DFT results

B₇AsP₆ (P3m1) by r²SCAN -> V/N 12.0 Å³ per atom
chalcopyrite CuBSe₂ by r²SCAN -> V/N 16.9 Å³ per atom
Mg₃In₂Cl₈ (R3̄m) by r²SCAN+rVV10 -> V/N 27.1 Å³ per atom
Nd₂O₃ (Pnma), NSP calculation by r²SCAN -> V/N 14.7 Å³ per atom [measured: Nd2O3 (P321): volume 15.35 Å³/atom (diffraction)]
W4Mo3Sb4S14 (P-3) by r²SCAN -> V/N 23.2 Å³ per atom
ScNb3O6 (P6322) by HSEsol -> V/N 11.5 Å³ per atom
Cs3Ta18W12Sn2Sb4 (C2/m) by r²SCAN+rVV10 -> V/N 24.6 Å³ per atom
Bi₂O₃ (P2₁/m) by r²SCAN+rVV10 -> V/N 18.7 Å³ per atom [measured: Bi2O3 (P-421c): volume 16.88 Å³/atom (diffraction)]
Ba₃GeO₅ (P4/ncc) by HSE -> V/N 17.7 Å³ per atom
Sr₂CaAlO₄F (Ima2) by HSEsol -> V/N 13.0 Å³ per atom
CuMn₁₄Se₁₄At (I4̄) by r²SCAN -> V/N 25.2 Å³ per atom
Pd₁₁Ag₂₄Po (Cm) by r²SCAN -> V/N 16.8 Å³ per atom
PbI2 (Fd-3m) by r²SCAN+rVV10 -> V/N 43.0 Å³ per atom [measured: PbI2 (R-3m): volume 41.84 Å³/atom (diffraction)]
Zr3C2Bi2 (R-3m) by r²SCAN+D4 -> V/N 20.0 Å³ per atom
SrScGaSiO₆ (P2₁/c) by r²SCAN -> V/N 12.5 Å³ per atom
Er₂MnN₃ (Immm) by r²SCAN -> V/N 12.4 Å³ per atom
TlScO2 (R-3m) by r²SCAN -> V/N 14.6 Å³ per atom
Sr₂Th₂GeSe₃ (I4/mmm) by r²SCAN -> V/N 28.4 Å³ per atom
CaIn (I4/mmm) by r²SCAN -> V/N 28.1 Å³ per atom
V₃Te₂ (I4/mmm) by r²SCAN+rVV10 -> V/N 19.8 Å³ per atom
SiS2 (P21/c) by r²SCAN+rVV10 -> V/N 22.9 Å³ per atom [measured: SiS2 (I-42d): volume 21.34 Å³/atom (diffraction)]
LaAs2P3 (P21/m) by r²SCAN -> V/N 22.5 Å³ per atom
VAs2 (I4/mcm), no spin by r²SCAN -> V/N 15.6 Å³ per atom
Cd₃AsTe₂ (Cmc2₁) by r²SCAN+rVV10 -> V/N 32.0 Å³ per atom
CsTb7Ni4Cu12Si14Sb2 (P4/mmm) by r²SCAN -> V/N 16.9 Å³ per atom
Bi2Ge3Te6 (P63mc) by optB86b-vdW -> V/N 30.7 Å³ per atom [measured: Bi2Ge3Te6 (R3m): volume 28.37 Å³/atom (diffraction)]
Ba₂AlSbTe₂ (Pnma) by r²SCAN+rVV10 -> V/N 35.9 Å³ per atom
ReTe₃ (Im3̄) by r²SCAN+rVV10 -> V/N 26.8 Å³ per atom
Fe₂Al (P3̄m1) by r²SCAN -> V/N 12.3 Å³ per atom
Ga₂₀Nb₄PO₃₉N (P1) by r²SCAN -> V/N 11.2 Å³ per atom
CsSc₈Te₁₀ (Pmm2), NSP calculation by r²SCAN -> V/N 31.3 Å³ per atom
MgBe₂S₃ (Cc) by HSE -> V/N 16.8 Å³ per atom